Computed values

G0W0 and the Wannier-Mott model, for the lowest exciton, which may be dark or indirect run on rock-salt PbSe in Fm-3m, on the r2SCAN+rVV10 structure (remark: with the binding by the Wannier–Mott model) finished: computed optical bandgap = 0.87 eV; vs expt.: band gap 0.27 eV (cubic, 300 K)
r2SCAN with independent particles and G0W0's gap, where absorption reaches 1 per μm run on rock-salt LiCl in Fm-3m, on the r2SCAN structure finished: computed optical bandgap = 9.56 eV; vs expt.: band gap 9.3 eV (NaCl structure)
G0W0 and the Bethe-Salpeter equation, for the lowest exciton, which may be dark or indirect run on KBaB5O9 in P21/c, on the r2SCAN structure finished: computed optical bandgap = 6.78 eV
r2SCAN with independent particles and HSE06's gap, where absorption reaches 1 per μm run on Sr2Bi2O5 in Pnma, on the r2SCAN structure (remark: by direct transitions alone, 0.16 eV above the indirect gap) finished: computed optical bandgap = 3.36 eV
r2SCAN+rVV10 with independent particles and G0W0's gap, where absorption reaches 1 per μm run on BiTeI in P3m1, on the r2SCAN+rVV10 structure finished: computed optical bandgap = 1.93 eV; vs expt.: band gap 0.38 eV (trigonal layered ambient-pressure phase)
r2SCAN with independent particles and HSE06's gap, where absorption reaches 1 per μm run on Li(H2SeO3)(HSeO3) in Pc, on the r2SCAN structure (remark: by direct transitions alone, 0.15 eV above the indirect gap) finished: computed optical bandgap = 6.01 eV; vs expt.: optical gap 4.9 eV (single crystal, 298 K, approximate value, optical absorption edge)
G0W0 and the Wannier-Mott model, for the lowest exciton, which may be dark or indirect run on B6P in R-3m, on the r2SCAN structure (remark: estimated for the indirect exciton, with the direct one at 3.57 eV, and with the binding by the Wannier–Mott model) finished: computed optical bandgap = 3.30 eV; vs expt.: band gap 3.3 eV (300 K, indirect)
r2SCAN+rVV10 with independent particles and HSE06's gap, where absorption reaches 1 per μm run on Tl4Nb2S11 in P-1, on the r2SCAN+rVV10 structure (remark: by direct transitions alone, 0.08 eV above the indirect gap) finished: computed optical bandgap = 1.91 eV
r2SCAN with spin-orbit coupling, by independent particles and with the shift to HSE06's gap, where absorption reaches 1 per μm run on β-CdP2 in P43212, on the r2SCAN structure (remark: by direct transitions alone, 0.29 eV above the indirect gap) finished: computed optical bandgap = 2.42 eV; vs expt.: band gap 2.02 eV (single crystal, 293 K)
r2SCAN with independent particles and HSE06's gap, where absorption reaches 1 per μm run on Pr2Te4O11 in C2/c, on the r2SCAN structure (remark: by direct transitions alone, 0.18 eV above the indirect gap; 4f levels left out) finished: computed optical bandgap = 4.85 eV
r2SCAN with independent particles and HSE06's gap, where absorption reaches 1 per μm run on fluorite CaF2, on the r2SCAN structure (remark: by direct transitions alone, 0.27 eV above the indirect gap) finished: computed optical bandgap = 9.72 eV; vs expt.: band gap 12.0 eV (298 K)
G0W0 and the Wannier-Mott model, for the lowest exciton, which may be dark or indirect run on Bi2CdS4 in C2/m, on the r2SCAN+rVV10 structure (remark: estimated for the indirect exciton, with the direct one at 2.15 eV, and with the binding by the Wannier–Mott model) finished: computed optical bandgap = 1.99 eV
G0W0 and the Wannier-Mott model, for the lowest exciton, which may be dark or indirect run on chalcopyrite CdSnP2 in I-42d, on the r2SCAN+rVV10 structure (remark: with the binding by the Wannier–Mott model) finished: computed optical bandgap = 1.16 eV; vs expt.: band gap 1.17 eV
r2SCAN+rVV10 with independent particles and HSE06's gap, where absorption reaches 1 per μm run on cotunnite-type PbBr2 in Pnma, on the r2SCAN+rVV10 structure (remark: by direct transitions alone, 0.12 eV above the indirect gap) finished: computed optical bandgap = 4.18 eV; vs expt.: optical gap 3.97 eV (8 K, polarized reflectance)
G0W0 and the Wannier-Mott model, for the lowest exciton, which may be dark or indirect run on NaGe3P3 in Pmc21, on the r2SCAN structure (remark: estimated for the indirect exciton, with the direct one at 2.22 eV, and with the binding by the Wannier–Mott model) finished: computed optical bandgap = 1.97 eV; vs expt.: optical gap 2.06 eV (at an unstated temperature, by diffuse reflectance)
r2SCAN with independent particles and HSE06's gap, where absorption reaches 1 per μm run on delta-Er2S3 in P21/m, on the r2SCAN structure (remark: 4f levels left out) finished: computed optical bandgap = 3.08 eV; vs expt.: band gap 2.58 eV (monoclinic, single crystal)
G0W0 and the Bethe-Salpeter equation, for the lowest exciton, which may be dark or indirect run on Na2Ta4O11 in R-3c, on the r2SCAN structure (remark: estimated for the indirect exciton, with the direct one at 4.81 eV) finished: computed optical bandgap = 4.71 eV; vs expt.: band gap 4.3 eV (powder)
r2SCAN+U+rVV10 with independent particles and HSE06's gap, where absorption reaches 1 per μm run on FeOCl in Pmmn, on the r2SCAN+U+rVV10 structure finished: computed optical bandgap = 3.28 eV; vs expt.: band gap 1.9 eV
G0W0 and the Wannier-Mott model, for the lowest exciton, which may be dark or indirect run on chalcopyrite ZnGeP2 in I-42d, on the r2SCAN structure (remark: estimated for the indirect exciton, with the direct one at 2.08 eV, and with the binding by the Wannier–Mott model) finished: computed optical bandgap = 1.97 eV; vs expt.: band gap 2.0 eV (single crystal, absorption edge and electroreflectance)
r2SCAN+rVV10 with independent particles and HSE06's gap, where absorption reaches 1 per μm run on Cs3As in P63cm, on the r2SCAN+rVV10 structure finished: computed optical bandgap = 1.24 eV
r2SCAN with independent particles and HSE06's gap, where absorption reaches 1 per μm run on NaInO2 in R-3m, on the r2SCAN structure (remark: by direct transitions alone, 0.45 eV above the indirect gap) finished: computed optical bandgap = 4.05 eV; vs expt.: band gap 3.85 eV (powder, diffuse reflectance)
r2SCAN with spin-orbit coupling, by independent particles and with the shift to HSE06's gap, where absorption reaches 1 per μm run on bismuthinite (Bi2S3), on the r2SCAN+rVV10 structure finished: computed optical bandgap = 1.56 eV; vs expt.: band gap 1.3 eV (298 K)
r2SCAN+U with independent particles and HSE06's gap, where absorption reaches 1 per μm run on Ni2Mo3O8 in P63mc, on the r2SCAN+U structure finished: computed optical bandgap = 2.83 eV; vs expt.: band gap 1.7 eV (polar hexagonal A2Mo3O8 (kamiokite type), single crystal, optical transmittance)
G0W0 and the Wannier-Mott model, for the lowest exciton, which may be dark or indirect run on Ba2YInSe5 in Cmc21, on the r2SCAN+rVV10 structure (remark: with the binding by the Wannier–Mott model) finished: computed optical bandgap = 2.46 eV; vs expt.: band gap 2.31 eV (powder, diffuse reflectance)